Calculations on Au$_{8}$Sn [I4/mmm, no. 139] with r²SCAN yield a volume of 18.1 Å³/atom.

With PBEsol, we obtain for Ni$_{2}$CuAl$_{3}$ [P4/mmm, no. 123] a volume of 12.1 Å³/atom.

Calculations on Fe$_{3}$CoPdNi [Pm, no. 6] with PBEsol yield a volume of 11.6 Å³/atom.

With r²SCAN+rVV10, we obtain for Al$_{4}$P$_{2}$AsSb [P3m1, no. 156] a volume of 23.0 Å³/atom.

Calculations on Cd5HgS3Te3 [Cm] with PBEsol yield a volume of 29.3 Å³/atom.

With r²SCAN+D3(BJ)-ATM, we obtain for BiPO$_{4}$ (bismuth orthophosphate) [Cmcm, no. 63] a volume of 13.3 Å³/atom. Measurements on BiPO4 (P21/m) find a volume of 13.44 Å³/atom (diffraction).

Calculations on SrCuAuSn$_{2}$ [P1, no. 1] with SevenNet-0 (machine-learned potential) yield a volume of 24.5 Å³/atom.

Calculations on Ti3RhZn2 [P4mm] with r²SCAN+D3(BJ) yield a volume of 14.9 Å³/atom.

Calculations on NaTaO$_{3}$ (sodium metatantalate) [R3c, no. 161] with r²SCAN yield a volume of 11.8 Å³/atom. In the lab, NaTaO3 (Pnma) shows a volume of 12.54 Å³/atom (diffraction).

Calculations on PtNi$_{5}$ [P4/mmm, no. 123] with r²SCAN yield a volume of 11.5 Å³/atom.

With r²SCAN, we obtain for Cr$_{2}$CuAgSbS$_{6}$ [C2, no. 5] a volume of 22.1 Å³/atom.

With HSE06, we obtain for ScZrFeSiGe [Cm, no. 8] a volume of 16.2 Å³/atom.